| crystal | symmetry | system | method | remark | result | experiment |
|---|---|---|---|---|---|---|
| CsN2 | I4/mmm | - | PBEsol | - | volume per atom 24.8 Å^3/atom | - |
| Pb2MgI6 | C2/m | - | r²SCAN+D3(BJ) | - | CBM effective mass 0.42 mₑ | - |
| Li2Ti | P6/mmm | - | BEEF-vdW | - | C13 17.97 GPa; C33 89.49 GPa; C44 13.46 GPa; Voigt-Reuss-Hill Poisson ratio ν_VRH 0.297; polycrystalline longitudinal sound velocity 5.410 km/s; polycrystalline transverse sound velocity 2.910 km/s | - |
| LuPO4 | P4/nbm | - | LDA | - | calculated E_gap 4.37 eV | LuPO4 (I41/amd): band gap = 8.27 eV (approximate) |
| Ir6ZrHf2Sc3 | C2/m | - | HSE06 | - | volume per atom 17.0 Å^3/atom | - |
| IrTaZr2 | P4_2/mmc | - | LDA | - | calculated E_gap 0.00 eV | - |
| LaAu4In2 | I4/mmm | - | AM05 | - | electronic density of states near the Fermi level (within about 0.2 eV) 0.328 states/eV per atom | - |
| AlGa3N4 | Cm | - | r2SCAN | without LO-TO splitting | highest-frequency Γ mode without LO–TO splitting 832 cm-1 | - |
| Rb2Mg2PSb | P4mm | - | PET-MAD-S 1.6 (machine-learned potential) | - | volume per atom 30.2 Å^3/atom | - |
| Pt | - | biaxial ε∥ = +1%, (110) plane | SOGGA | - | volume per atom 15.0 Å^3/atom | unstrained Pt (Fm-3m): volume = 15.08 Å³/atom (diffraction) |
| 2H-Au | - | initial structure: hcp | PBEsol | doubtful: two programs disagree under PBEsol | basal-plane resistivity due to electron-phonon scattering at room temperature 2.815 μΩ·cm; λ 0.206 | Au (Fm-3m): electron–phonon coupling constant = 0.13 (femtosecond pump-probe reflectivity); Au (fcc, Fm-3m): resistivity = 2.2 μΩ cm (300 K) |
| GaAg2BSe4 | I-4 | - | PET-OMAD-S (machine-learned potential) | - | C44 16.28 GPa; Voigt-Reuss-Hill Poisson ratio ν_VRH 0.382; polycrystalline longitudinal sound velocity 3.894 km/s; polycrystalline transverse sound velocity 1.704 km/s; elastic-constant Debye temperature TD 206.3 K | - |
| W3Ta2Hf | Amm2 | in the TiTa2W3 lattice | TPSS | - | electronic density of states near the Fermi level (within about 0.2 eV) 0.858 states/eV per atom | - |
| zinc-blende SiGe | - | biaxial ε∥ = +3.6%, (111) plane | r2SCAN | - | cell parameter a 5.657 Å; ρ 3.701 g cm⁻³; average nearest-neighbor distance ⟨dNN⟩ 2.406 Å; minimum first-shell distance around Ge 2.406 Å; distance from Ge to its farthest first-shell neighbor 2.464 Å; out-of-plane strain ε⊥ for the (111) orientation -1.157 % | - |
| AsTe3 | P4/mmm | - | r2SCAN | - | lowest optical-branch frequency at the BZ center (negative for an imaginary mode) -35.79 cm-1 | - |
| TaNbV | Imma | - | r²SCAN-L | - | volume per atom 16.8 Å^3/atom | - |